Formula  Space group  System  measured  Functional  Remark  Theoretical min. direct gap [eV]
trigonal InGaAlP3  P3m1, trigonal  sheared by +3% between the [0001] and [11-20] axes  -  PBEsol  -  1.059
orthorhombic ordered MoS0.5Se1.5  Pmn21, orthorhombic  -1.6% (001) biaxial strain  -  HSE06  -  1.657
tetragonal Bi2O2Se  I4/mmm, tetragonal  +1.5% axial strain in the [001] direction  -  PBEsol  -  1.461
InAlN2  P3m1  on the lattice of InGaN2  Al0.5In0.5N (alloy, wurtzite, P63mc): optical gap 2.56 eV (film, sputtered on sapphire, degenerate n-type 10^20-10^21 cm-3, Burstein-Moss shifted)  HSE06+D3(BJ)  -  1.627
monoclinic LaYLu2O6  Pm, monoclinic  -  -  PBEsol  -  3.531
orthorhombic V2O5  Pbam, orthorhombic  lattice parameters set to Ta2O5 values  unstrained V2O5 (Pmmn): smallest direct gap 2.3 eV (powder, diffuse reflectance)  PBE  doubtful: a control may not isolate what it is meant to, or may not be quite as described  1.335
monoclinic YScTaNbO8  P2, monoclinic  -  -  mBJ  -  4.637
triclinic ordered MgSn0.25Ge0.25Si0.5N2  P1, triclinic  +2% axial strain in the [001] direction  -  r2SCAN  -  3.333
trigonal GeSi5  P3m1, trigonal  under 2 GPa  -  GFN1-xTB (tight binding)  -  1.017
Al3P2As  P3m1  +0.8% biaxial strain in the (0001) plane  -  PBE0@PBE  -  3.735
CdZnSSe  P3m1  -  Cd0.5Zn0.5S0.5Se0.5 (wurtzite, P63mc): band gap 2.45 eV (film, 300 K, optical transmission)  HSE06@PBE  -  2.192
AgYF2I2  R3m  on the lattice of NaYF2I2  -  r²SCAN+rVV10+SOC  -  0.669
rhodochrosite (MnCO3)  -  -  -  PBE  -  2.458
orthorhombic ZnSiPAs  I212121, orthorhombic  -  -  PBE  -  1.270
double perovskite Cs2NaInCl6  -  -  optical gap 4.9 eV (powder, UV-vis absorption)  PBEsol  -  3.090
rhombohedral HgPbSTe  R3m, rhombohedral  -  -  mBJ  -  0.913
MgGeN2  P3m1  -  MgGeN2 (Pna21): band gap 4.28 eV (film, optical transmittance)  HSEsol  -  1.366
Bi2Te3  -  two-dimensional structure  -  HSE06  -  1.847
tetragonal Ge  P43212, tetragonal  -  -  PBEsol  -  0.380
monoclinic Ge2OF2  C2/m, monoclinic  -  -  HSE06@PBE  -  4.302
Ga3AlSb4  R3m  -  -  HSEsol  -  0.884
TaNbO5  P2/m  -2.25% uniaxial strain along [010]  -  HSE06@PBE  -  4.694
trigonal Ga5AlAs5Sb  P3m1, trigonal  -  -  HSE03  -  0.303
hexagonal ordered W0.75Mo0.25Se2  P-6m2, hexagonal  +3% strain along [11-20], no Poisson relaxation  -  rev-vdW-DF2  -  1.122